Calculated properties

formula & space group & system & theory & remark & result & experiment \\
\hline
matlockite-type BaFI & P4/nmm & uniaxial strain ∥ [110]: -0.75% & DFT (PBE) & - & static dielectric constant 10.0 & unstrained BaFI (P4/nmm): static permittivity = 8.8 \\
Ga$_{2}$AlAs$_{3}$ & P3m1 & ordered, space group P3m1, 33% unlike pairs & PW91 & doubtful: it includes the strain energy of another functional's geometry & energy relative to the P3m1 ordering with 17% unlike pairs 0.735 meV per atom & - \\
Mg$_{2}$CdZnS$_{4}$ & Cm & - & MACE-MPA-0 (machine-learned potential) & - & formation energy per atom -1.07 eV/atom & - \\
rhombohedral double perovskite Ba$_{2}$BiTaO$_{6}$ & - & biaxially strained by -3% in the (0001) plane, cell otherwise fixed & DFT (PBE) & doubtful & E(ε) − E(0) 30.68 meV per atom & - \\
Pr$_{2}$VCrO$_{6}$ & P4/mmm & - & SevenNet-0 (machine-learned potential) & - & lowest Γ-point phonon frequency excluding acoustic modes (imaginary reported as negative) -103.2 1/cm & - \\
Mg$_{2}$SnSiN$_{4}$ & C2 & - & revTPSS & doubtful & hole effective mass m$_{h}$* harmonically averaged over directions 4.354 m_0 & - \\
HfSSe & C2/m & +2.4% shear strain between [010] and [100] & PBE+D3(BJ) & without LO-TO splitting & highest Γ-point phonon frequency 309 1/cm & - \\
wurtzite BP & P6$_{3}$mc & - & mBJ & - & computed energy gap 1.93 eV & BP (F-43m): band gap = 2.0 eV (300 K) \\